Calculated properties

With r2SCAN meta-GGA, we obtain for Mg2PbSiSb4 in I-4 (remark: without LO-TO splitting) a highest zone-center phonon of 327 cm-1.

Calculations on MgZn3O4 in P-43m (-3% uniaxial strain along [001]) with PBEsol on HSE06 bands + spin-orbit coupling yield an electron mobility at 300 K (mean over directions) of 233.1 cm²/(V s), an electron mobility at 300 K (along the stress) of 230.8 cm²/(V s) and an electron mobility at 300 K (across the stress, on average) of 234.3 cm²/(V s).

With HSEsol+SOC, we obtain for Ba2NF in R-3m (biaxially strained by +1.6% in the (0001) plane) a computed band gap of 1.79 eV.

With HSE06 hybrid DFT, we obtain for CdBe4SSe4 in I-4m2 a computed band gap of 3.21 eV.

With r2SCAN meta-GGA, we obtain for Al3InP2Sb2 in Amm2 an electron effective mass of 0.19 m_e.

Calculations on PtHfGe2 in P4/nmm (in the unit cell of HfCoGe2) with GGA-PBEsol yield a density of states within about 0.2 eV of the Fermi level of 0.394 states/eV per atom.

Calculations on thallium bismuth disulfide (TlBiS2) in R3m (in the unit cell of TlBiSe2) with GGA-PBEsol yield a computed band gap of 0.87 eV. As measured, unstrained TlBiS2 (R-3m) has a band gap of 0.4 eV.

Calculations on Ra2ZnWO6 in Fm-3m with GGA-PBEsol yield a lowest optical phonon at the zone centre (negative if imaginary) of 97.46 cm⁻¹.

Calculations on PdBaS2O6 in C2/c with MACE-MPA-0 (machine-learned potential) yield a shear modulus (Hill average) of 16.80 GPa, a Young's modulus (Hill average) of 43.52 GPa, a Poisson's ratio (Hill average) of 0.295, a longitudinal speed of sound in a polycrystal of 3.904 km/s, a transverse speed of sound in a polycrystal of 2.103 km/s and an elastic Debye temperature of 268.4 K.

Calculations on Hg2AgBSe4 in I-4 (biaxially strained by +0.8% in the (001) plane) with MACE-MPA-0 (machine-learned potential) yield an energy relative to the unstrained cell of 0.401 meV/atom and a mean in-plane stress, positive in tension of 0.316 GPa.

Calculations on cubic strontium nickelate with GGA-PBEsol (remark: doubtful) yield a magnetic moment of 0.21 μB/atom.

With HSE06 hybrid DFT, we obtain for CdPb4STe4 in R-3m (biaxially strained by -1.6% in the (0001) plane) a computed band gap of 0.70 eV.

With r2SCAN meta-GGA, we obtain for orthorhombic LaGaO3 in Pnma (+0.75% biaxial strain in the (001) plane) a lattice constant a of 5.542 Å, a lattice constant b of 7.841 Å, a lattice constant c of 5.490 Å, a density of 7.145 g/cm³, a mean distance to the nearest neighbour of 2.069 Å and a shortest distance from Ga to its first shell of neighbours of 1.978 Å. Measurements on LaGaO3 (perovskite, Pnma) find a = 3.875 Å (on the paper's own axes). Measurements on unstrained LaGaO3 (perovskite, Pnma) find a density of 7.208 g/cm³ (from unit-cell volume).

Calculations on HgMgS2 in R-3m with PBEsol+D3(BJ) (remark: doubtful: it includes the strain energy of another functional's geometry) yield a formation energy of -0.83 eV/atom.

Calculations on K2ScTlI6 in R3 with r2SCAN meta-GGA yield a lattice constant a of 8.524 Å, a lattice constant c of 21.58 Å, a density of 3.995 g/cm³ and a mean distance to the nearest neighbour of 3.081 Å.

Calculations on Ge5S2Se6Te2 in P3m1 with DFT-LDA (remark: doubtful: it includes the strain energy of another functional's geometry) yield a formation energy of -0.09 eV/atom.

Calculations on HfTiMnNi in P4mm with HSE06 hybrid DFT yield a computed band gap of 0.00 eV.

With MACE-MPA-0 (machine-learned potential), we obtain for Al4Nb in R-3m a bulk modulus of 105 GPa.

Calculations on Hg8CaSr3 in Cm with PET-OMAD-S (machine-learned potential) yield a formation energy of -0.56 eV/atom.

With GW (G₀W₀@PBE), we obtain for AuLaSO2 in P2_1 (biaxially strained by -3.6% in the (001) plane) a computed band gap of 2.48 eV.

Calculations on infinite-layer CuCaO2 (uniaxial [110] strain of +1.5%) with r2SCAN meta-GGA yield a lattice constant a of 3.854 Å, a lattice constant c of 3.159 Å, a density of 4.801 g/cm³, a mean distance to the nearest neighbour of 2.068 Å, a shortest distance from O to its first shell of neighbours of 1.927 Å and a longest distance from O to its first shell of neighbours of 1.927 Å. Experimentally, unstrained CuCaO2 (P4/mmm) has a = 3.853, c = 3.177 Å (powder).

Calculations on RuV2Ti in F-43m with GGA-PBEsol yield an elastic constant C44 of 50.18 GPa, a Poisson's ratio (Hill average) of 0.360, a longitudinal speed of sound in a polycrystal of 6.266 km/s, a transverse speed of sound in a polycrystal of 2.927 km/s and an elastic Debye temperature of 411.8 K.

With optB88-vdW, we obtain for titanium(II) bromide (TiBr2) in R3m (in the unit cell of TiCl2) a computed band gap of 0.49 eV.

Calculations on ZnHgCdMgSe4 in Pm with HSE06 hybrid DFT yield a mean distance from the Se site to its 4 nearest neighbours of 2.596 Å.